DFT results

Q: What does PET-OMAD-S+D3(BJ) (machine-learned potential) give for trigonal GaAlNP (space group P3m1) ((0001)-plane biaxial strain: -2%)?
A: The volume is 14 Å³/atom.

Task: estimate the PBE result for monoclinic SnGe2S3 (space group Cm).
Answer: mean electron effective mass 0.56 m_e

Task: estimate the PBEsol result for tetragonal Cs2PbSnBr2Cl4 (space group I4/mmm).
Answer: formation energy -1.5 eV/atom

Task: estimate the PET-MAD-S 1.6 (machine-learned potential) result for Na2Li3F5 (space group I4/mmm).
Answer: shear modulus (Hill average) 32.27 GPa, Young's modulus (Hill average) 82.23 GPa, elastic constant C11 109.3 GPa, elastic constant C12 38.55 GPa, elastic constant C13 30.22 GPa and elastic constant C33 129.9 GPa

Task: estimate the PBE result for orthorhombic W2MoO9 (space group Cmmm) ((001)-plane biaxial strain: +2.25%, cell clamped out of plane).
Answer: mean distance to the nearest neighbour 1.933 Å, shortest distance from Mo to its first shell of neighbours 1.915 Å and longest distance from Mo to its first shell of neighbours 1.949 Å

Q: What does LDA give for tetragonal Ba2SrTi3O9 (space group P4mm)?
A: The volume is 12 Å³/atom.

Task: estimate the PBEsol result for tetragonal YGe2NbO8 (space group I-4) (remark: doubtful).
Answer: hole mass (harmonic mean over directions) 1.555 m_e

Q: What does r²SCAN give for orthorhombic Cd2CrO4 (space group Fmmm) (remark: not the ground state)?
A: The largest spin moment on one atom is 1.825 μB.

Q: What does WC give for hcp iridium ((11-20)-plane biaxial strain: +3%)?
A: The density of states within about 0.2 eV of the Fermi level is 1.308 states/eV per atom.

Task: estimate the PBE result for tetragonal NiGaAl2 (space group P4_2/mnm).
Answer: volume 16 Å³/atom

Task: estimate the PBEsol result for wurtzite CdS (space group P63mc) (-2.4% uniaxial strain along [11-20]) (remark: without LO-TO splitting).
Answer: highest zone-center phonon frequency 299 cm-1
Measurements on CdS (F-43m) find a highest zone-centre phonon of 246 cm⁻¹ (film, 4.1 nm, 100 K, in situ resonant Raman).

Task: estimate the MEAM (force field) result for tetragonal MnFe2Ni3 (space group P4/mmm).
Answer: elastic constant C44 75.95 GPa, Poisson's ratio (Hill average) 0.326, longitudinal speed of sound in a polycrystal 5.668 km/s, transverse speed of sound in a polycrystal 2.880 km/s and elastic Debye temperature 424.9 K